According to SCAN, the (1 1 0) surface plane of rock-salt SnSe (film thickness 12.6 Å) has an E_vac − E_VBM of 4.52 eV. In the lab, SnSe (orthorhombic (GeS-type, Pnma)) shows an ionisation energy of 4.92 eV ((100) face, XPS secondary cut-off).
According to DFT-PBE, the (1 0 1) surface plane of sodium indium telluride (NaInTe2) (I4/mcm) (film thickness 8.1 Å) has an E_vac − E_VBM of 4.93 eV.
At the PBE+D2 level, the (1 1 0) surface plane of zinc-blende GaN (film thickness 11.0 Å) shows an E_vac − E_VBM of 5.68 eV. As measured, GaN (P63mc) has an ionisation energy of 7.5 eV (p-type; sum of electron affinity and band gap).
According to DFT-HSE06, the (11-20) surface plane of gallium aluminum antimonide (GaAl2Sb3) (P3m1) (film thickness 4.4 Å) has an E_vac − E_VBM of 5.45 eV.
According to DFT-PBE, the (0 0 1) surface plane of barium silver tin selenide (BaAg2SnSe4) (I222) (film thickness 4.3 Å) has an E_vac − E_VBM of 5.56 eV.
At the DFT-PBE level, the (0 0 1) surface plane of indium aluminum oxide (InAlO3) (C2/m) (film thickness 5.9 Å) shows an E_vac − E_VBM of 6.45 eV.
According to DFT-r2SCAN, a 2D slab of Bi1 Sb3 Se2 Te4 (Cm) (2-layer) (remark: doubtful) has an E_vac − E_VBM of 4.94 eV.
According to DFT-PBE, the (1 0 0) surface plane of Ge1 Hf1 O4 (Cmmm) (film thickness 13.2 Å) has an E_vac − E_VBM of 7.81 eV.
According to DFT (LDA), the (1 1 0) surface plane of gallium antimonide (GaSb) (film thickness 4.3 Å) has an E_vac − E_VBM of 4.98 eV. Experimentally, it has an ionisation energy of 4.76 eV (single crystal, (110) face, photoelectric threshold).
According to vdW-DF-cx, the (0 0 1) surface plane of beta-TaNO (film thickness 10.1 Å) has an E_vac − E_VBM of 6.84 eV.
According to DFT-r2SCAN, the (0 0 1) surface plane of zinc tin oxide (ZnSnO3) (C2/m) (film thickness 22.9 Å) has an E_vac − E_VBM of 8.02 eV.
According to DFT-HSE06, a 2D slab of Ag1 P2 S6 Sc1 (P-31c) (1 monolayer) has an E_vac − E_VBM of 6.82 eV.
According to PBE+rVV10L, a 2D slab of Mo1 S1 Se1 (Pm) (2-layer) (remark: doubtful) has an E_vac − E_VBM of 5.25 eV.
According to HSE06@PBE, the (100) surface of In2Al3P5 (Imm2) (6.0 Å film) has an E_vac − E_VBM of 5.87 eV.
At the DFT-PBE level, the (11-20) surface of Ga2AsSb (P3m1) (4.2 Å film) shows an E_vac − E_VBM of 5.24 eV.
At the PBE+D3(BJ) level, the (110) surface of Li3As (Fm-3m) (10.8 Å film) shows an E_vac − E_VBM of 4.00 eV.
At the DFT-PBEsol level, the (11-20) surface plane of As2 Be1 Ge1 (R3m) (film thickness 3.8 Å) shows an E_vac − E_VBM of 5.35 eV.
At the DFT-HSE06 level, a 2D slab of magnesium iodide (MgI2) shows an E_vac − E_VBM of 7.16 eV.
At the DFT-PBEsol level, the (0 1 0) surface plane of magnesium mercury zinc selenide (Mg2HgZnSe4) (Cm) (film thickness 8.4 Å) shows an E_vac − E_VBM of 6.00 eV.
According to DFT-PBEsol, the (010) surface of SnSiO4 (Cmmm) (6.4 Å film) has an E_vac − E_VBM of 7.57 eV.
At the r²SCAN+rVV10 level, a 2D slab of Sb2 Se2 Sn1 Te2 (R3m) (1 monolayer) (remark: doubtful) shows an E_vac − E_VBM of 4.72 eV.
At the r²SCAN+D3(BJ) level, the (1 0 0) surface plane of In5 P3 Sb2 (Imm2) (film thickness 4.3 Å) shows an E_vac − E_VBM of 5.37 eV.
At the DFT (LDA) level, the (11-20) surface plane of gallium aluminum antimonide (GaAl4Sb5) (R3m) (film thickness 8.8 Å) shows an E_vac − E_VBM of 4.87 eV.
At the DFT-PBE level, the (001) surface of zabuyelite (Li2CO3) (C2/c) (5.8 Å film) shows an E_vac − E_VBM of 5.95 eV.
At the DFT-PBE level, a 2D slab of tin selenide (SnSe2) shows an E_vac − E_VBM of 5.95 eV.
According to PBEsol+D3, a 2D slab of magnesium tin oxide (MgSn3O4) (I4mm) (1 monolayer) (remark: doubtful) has an E_vac − E_VBM of 4.29 eV.
According to MS2, the (11-20) surface plane of C2 Si1 Ti1 (R3m) (film thickness 9.5 Å) has an E_vac − E_VBM of 4.28 eV.
According to HSE03, an In dopant on a Ge site (InGe) (site 2 of 2) in a sheet of As1 Ge1 Se1 (1/8 substitution) has an E_vac − E_VBM of 6.00 eV.
According to DFT-r2SCAN, the (001) surface of Ge (P43212) (8.9 Å film, hydrogen-capped) has an E_vac − E_VBM of 5.32 eV.
At the PBEsol+D3(BJ) level, the (100) surface of AgInSe2 (P4/nmm) (7.9 Å film) shows an E_vac − E_VBM of 4.65 eV.
At the DFT (LDA) level, the (11-20) surface plane of scandium gallium nitride (ScGaN2) (P3m1) (film thickness 8.4 Å) shows an E_vac − E_VBM of 4.44 eV.
At the DFT-r2SCAN level, the (010) surface of Ge2STe (Cm) (8.1 Å film) shows an E_vac − E_VBM of 5.14 eV.